DFT results

According to DFT (PBE), the rhenium molybdenum oxide ReMoO6 (P2_1/m, monoclinic) ([001]–[010] shear strain: +6.75%) has an average nearest-neighbor distance of 1.839 Å, a minimum first-shell distance around Re of 1.800 Å and a longest Re–X distance (X = first-shell neighbor) of 2.032 Å.

At the DFT (PBE) level, the cesium rubidium titanium chloride CsRbTiCl6 (F-43m, cubic) shows an atomic volume of 31.3 Å³ per atom.

According to SevenNet-0 (machine-learned potential), delafossite AgAlO2 (R-3m, rhombohedral) has a lowest ω_opt(Γ) (< 0 if imaginary) of 88.69 cm^-1.

According to PET-OMAD-S (machine-learned potential), intermetallic AuIn2 (R3m, rhombohedral) (-1.5% uniaxial deformation along [0001]) has an atomic volume of 22.7 Å³ per atom. Measurements on unstrained AuIn2 (Fm-3m) find a volume of 22.91 Å³/atom (diffraction).

At the HSEsol level, the calcium aluminum hafnium oxide CaAl2HfO6 (P4/mmm, tetragonal) shows a calculated smallest direct gap of 4.387 eV.

According to MACE-MPA-0 (machine-learned potential), the copper cadmium tin oxide Cu2CdSnO4 (C2/m, monoclinic) (biaxially strained by -1.5% in the (001) plane) has an atomic volume of 14.5 Å³ per atom.

At the DFT (PBE) level, the tantalum vanadium carbide Ta4VC5 (C2/m, monoclinic) (external pressure of 6 GPa) shows an atomic volume of 10.7 Å³ per atom.

According to PET-MAD-S 1.6 (machine-learned potential), KSn2AsBr2 (P-6m2) (+2.4% shear strain between [0001] and [11-20]) has a lowest ω_opt(Γ) (< 0 if imaginary) of 44.81 cm^-1.